First-principles data

crystal; symmetry; method; result; expt.
CeGdZn2As2O2; P4mm, #99; r2SCAN; "energy above hull (E_hull) 3 meV/atom; crystal binding energy relative to isolated atoms 4.81 eV/atom; D_calc 7.01 g/cc"; -
Mg3Au4In; P4/mmm; r2SCAN; ΔEf -0.52 eV/atom; -
Ba2CoN2; I4/mmm, #139; r2SCAN; magnetic moment per atom 0.00 μB/atom; -
MnIrBr6; P-31m, #162; r2SCAN+U+rVV10; "volume-normalised absorption cross-section of a small spherical particle in water over 400–700 nm 4.1 μm²/μm³; volume-normalised absorption cross-section of a small spherical particle in water over 700–1350 nm 4.7 μm²/μm³"; -
Ag2Nb4O11; R-3c, #167; HSE06; "calculated smallest direct gap 3.60 eV; calculated Eg (with SOC) 3.54 eV"; Ag2Nb4O11 (R3c): smallest direct gap 3.3 eV (powder, UV-visible diffuse reflectance), band gap 3.1 eV
Ti2AsN; R3m, #160; r2SCAN; atomic volume 12.8 Å³/atom; -
RbBeGaBr4; P21/m, #11; r2SCAN with spin–orbit coupling; bandgap (r2SCAN, SOC included) 3.47 eV; -
Sr2In2Sn; C2/m, #12; r2SCAN; "volume-normalised absorption cross-section of a small spherical particle in water over 400–700 nm 17 μm²/μm³; volume-normalised absorption cross-section of a small spherical particle in water over 700–1350 nm 5.2 μm²/μm³"; -